## Sr-Pd-Li compound SrPd3Li2 [P6/mmm, hexagonal]
SCAN results
volume: 17.4 Å³/atom

## Ir-Ni compound Ir5Ni3 [I-4m2, tetragonal], -2.4% (001) biaxial strain
HISS+SOC results
calculated band gap: 0.00 eV

## Rh-Co-Cu-Al compound RhCo2Cu2Al [Imm2, orthorhombic]
GGA-PBEsol results
net magnetic moment: 0.49 μB/atom

## MgCd2SSe2 [P3m1, trigonal]
RPA@r²SCAN results
formation energy: -0.99 eV/atom

## In2CF2 [P-3m1]
r²SCAN results
bulk modulus: 129 GPa

## VFeNi2 [P4/mmm], +1% biaxial strain in the (001) plane
PBEsol+DMFT results
largest lasting moment of a d shell in the paramagnet: 0.717 μB
largest instantaneous moment of a d shell: 1.921 μB
mass enhancement of the quasiparticles: 1.746

## ZrCuAl [Imma]
GGA-PBEsol results
elastic Debye temperature: 441.6 K

## NaRhS2 (sodium rhodium sulfide) [R3m, rhombohedral]
r²SCAN+rVV10 results
mean electron effective mass: 0.37 m_e

## Cs2N2F [C2/m, monoclinic]
r²SCAN+rVV10 results
volume: 25.0 Å³/atom

## Ca-Al-Bi compound CaAl2Bi2 [P6_3/mmc, hexagonal]
r²SCAN results
shear modulus (Hill average): 26.78 GPa
Young's modulus (Hill average): 66.49 GPa
elastic constant C11: 82.50 GPa
elastic constant C12: 26.49 GPa
elastic constant C13: 23.96 GPa
elastic constant C33: 72.49 GPa

## C4H3Cl2NS [P2_1/c, monoclinic], at 1.5 GPa
PET-OMAD-S+D3(BJ) (machine-learned potential) results
volume: 12.2 Å³/atom
lab value: C4H3Cl2NS (P21/c) at ambient pressure: volume 15.05 Å³/atom (293 K, diffraction)

## MgCdZnSe2S [P1, triclinic]
mTASK results
calculated band gap: 3.43 eV